Simulation summary

When MoTaS3Se [No. 156] ((0001) plane strained biaxially by +3%) is calculated with PBE+D3(BJ), the density of states within about 0.2 eV of the Fermi level is 0.431 states/eV per atom, the energy relative to the unstrained cell is 24.50 meV/atom and the mean in-plane stress, positive in tension is 6.887 GPa.

We ran DFT-r2SCAN on a 2D sheet of VWS2Te2 (biaxial in-plane strain ε = +1.5%) and found that its net moment is 0.1 μB/atom.

When antifluorite sodium sulfide ((001)-plane biaxial strain: +1.6%, cell clamped out of plane) is calculated with DFT-PBE, the mean distance to the nearest neighbour is 2.871 Å, the shortest distance from Na to its first shell of neighbours is 2.871 Å and the longest distance from Na to its first shell of neighbours is 2.871 Å.

When NiPt2CoSi4 [No. 6] ((010) plane strained biaxially by -1%) is calculated with DFT-r2SCAN, the lattice constant a is 5.224 Å, the lattice constant b is 3.501 Å, the lattice constant c is 5.805 Å, the density is 9.699 g/cm³, the mean distance to the nearest neighbour is 2.314 Å and the shortest distance from Pt to its first shell of neighbours is 2.418 Å.

We ran MACE-MPA-0 (machine-learned potential) on YTe (yttrium monotelluride) [No. 187] ((0001)-plane biaxial strain: +2.25%, cell clamped out of plane) and found that its lowest optical phonon at the zone centre (negative if imaginary) is 119.7 cm⁻¹.

When MnFe2Co4Ni5 [Pmm2] (-0.8% biaxial strain in the (001) plane) is calculated with MACE-MPA-0 (machine-learned potential), the volume is 11 Å³/atom.

When Ni3La4B6 [No. 166] is calculated with DFT-PBE, the net moment is 0.0 μB/atom.

When rock salt zirconium carbide [No. 225] is calculated with r2SCAN+rVV10, the energy of formation is -1.1 eV/atom. In the lab, ZrC (Fm-3m) shows a formation enthalpy of -197 kJ/mol (fcc metal sublattice, 298 K).

When zinc blende lead telluride [No. 216] is calculated with revPBE+D3(BJ), the computed smallest direct gap is 1.030 eV. When PbTe (rocksalt, Fm-3m) is measured, the smallest direct gap is 0.32 eV (300 K).

When rutile tin dioxide [No. 136] is calculated with rigid-ion Morse (force field), the volume is 12 Å³/atom. Measurements on it find a volume of 11.91 Å³/atom (diffraction).

When Sn2CuAgNi4 [No. 166] is calculated with PET-OMat-S (machine-learned potential), the volume is 14 Å³/atom.

When GeBi4Te7 [No. 164] ((0001) plane strained biaxially by +3%) is calculated with GW (G0W0@PBE) (remark: doubtful: the step to a band edge, which was taken from another method's bands, may not hold here), the computed band gap is 0.5 eV. As measured, unstrained GeBi4Te7 (P-3m1) has a band gap of 0.21 eV (electrical resistivity).

When WSb [No. 187] (at 10 gigapascals) is calculated with MACE-MPA-0 (machine-learned potential), the volume is 18 Å³/atom.

We ran DFT (LDA) on HgCsBr3 [No. 186] and found that its computed band gap is 1.5 eV. As measured, HgCsBr3 (trigonal noncentrosymmetric, P32) has a band gap of 3.0 eV (powder, UV-vis diffuse reflectance).

When L12 AuCu3 [No. 221] (lattice fixed to that of Co3Au) is calculated with EAM (force field), the bulk modulus is 106 GPa. In experiments on unstrained AuCu3 (Pm-3m), the bulk modulus is 152 GPa.

When Sr3HfSn2S9 [Cmmm] is calculated with PET-OMat-S (machine-learned potential), the lowest optical phonon at the zone centre (negative if imaginary) is -122.5 cm⁻¹.